## FePt2Ag (P4/mmm)
r2SCAN+rVV10 results
mean atomic volume: 15 Å3/atom

## Fe3C (R-3c), spins up-up-down
DFT-r2SCAN results
electronic DOS in a window of about ±0.2 eV centered on the Fermi energy: 0.657 states/eV per atom
spin polarisation near the Fermi level: 33.94 %
highest spin magnetic moment among all atomic sites: 2.567 Bohr magnetons

## HgP2 (R3m)
DFT-HSE06 results
computed energy band gap: 0.7 eV

## BaLaS2Cl (P4/nmm)
DFT-PBEsol results
E_f: -2.1 eV atom⁻¹

## ScInSi2O7 (Imma), -1% equibiaxial strain in (001)
HSE06+BSE results
exciton binding energy (lowest direct state): 0.579 eV
refractive index at λ = 589 nm from the Bethe–Salpeter equation: 2.038

## Au2In5 (C2/m)
SevenNet-0 (machine-learned potential) results
E_f: -0.1 eV atom⁻¹

## TiS2 (Pa-3)
rev-vdW-DF2 results
mean atomic volume: 18 Å3/atom
experiment: TiS2 (C2/m): volume = 39.12 Å³/atom (diffraction)

## Pb9Sb8S21 (C2/c)
DFT (LDA) results
remark: doubtful: it includes the strain energy of another functional's geometry
E_f: -0.5 eV atom⁻¹

## Ga3AlBN5 (R3m)
PET-OMat-S (machine-learned potential) results
remark: doubtful: the cell is unstable against strain in DFT
single-crystal elastic constant C11: 219.7 GPa
single-crystal elastic constant C12: 236.7 GPa
single-crystal elastic constant C13: 86.01 GPa
single-crystal elastic constant C33: 461.1 GPa
single-crystal elastic constant C44: 91.31 GPa

## TiCl2 (Fmm2), +0.5% biaxial strain in the (010) plane
DFT (LDA) results
computed energy band gap: 0.8 eV

## Sc6BC (P2/m)
PET-MAD-S 1.6 (machine-learned potential) results
mean atomic volume: 20 Å3/atom

## RaSrCaFeO6 (F-43m)
r2SCAN+rVV10 results
magnetization M: 0.4 μ_B/atom

## Ba3NiRu2Ir3As6 (F222), +1.2% biaxial strain in the (100) plane
DFT-HSE06 results
electronic DOS in a window of about ±0.4 eV centered on the Fermi energy: 0.449 states/eV per atom
strain energy: 3.106 meV atom⁻¹
average of the two in-plane principal stresses (tension taken as positive): 1.871 GPa

## InAl2As3 (Cm), Cm configuration
DFT-PBEsol results
me*: 0.07 m_e

## La2Y3LuO9 (P3m1), uniaxially strained by -3.6% along [0001]
DFT-r2SCAN results
mean atomic volume: 14 Å3/atom

## GeSnO3 (R3m)
rSCAN results
E_f: -1.5 eV atom⁻¹

## NbMoAgAl5 (Pmm2)
PET-OMAD-S (machine-learned potential) results
polycrystalline shear modulus in the Voigt-Reuss-Hill approximation: 77.20 GPa
aggregate Young's modulus Y (VRH): 193.2 GPa
Poisson's ratio νH in the Hill approximation: 0.251
polycrystalline longitudinal elastic wave velocity vl: 6.331 km s⁻¹
polycrystalline shear wave velocity: 3.650 km s⁻¹
ΘD (elastic): 484.3 K

## AgNi4Sn (F-43m)
DFT-PBEsol results
mean atomic volume: 13 Å3/atom

## Au7Al (I4/mmm)
DFT-PBEsol results
electronic DOS in a window of about ±0.2 eV centered on the Fermi energy: 0.284 states/eV per atom

## cinnabar CdTe
DFT-r2SCAN results
median ħω of optical transitions: 3.682 eV

## NaAu3MnTe4 (P-43m), using the NaAu3TiTe4 cell parameters
r2SCAN+SOC results
magnetization M: 0.4 μ_B/atom

## C10H2I2O2S2 (P21/c)
r2SCAN+D4 results
mean atomic volume: 16 Å3/atom
experiment: volume = 16.37 Å³/atom (93 K, diffraction)

## KYNb2O6 (I-42m)
DFT-PBEsol results
mean atomic volume: 12 Å3/atom

## WHfO4 (P213)
PET-OMat-S (machine-learned potential) results
mean atomic volume: 11 Å3/atom